First-principles data

PET-OMat-S (machine-learned potential) gives CsCl-type BePd a cell volume per atom of 11.3 A^3/atom. Measurements on it find a volume of 11.13 Å³/atom (diffraction).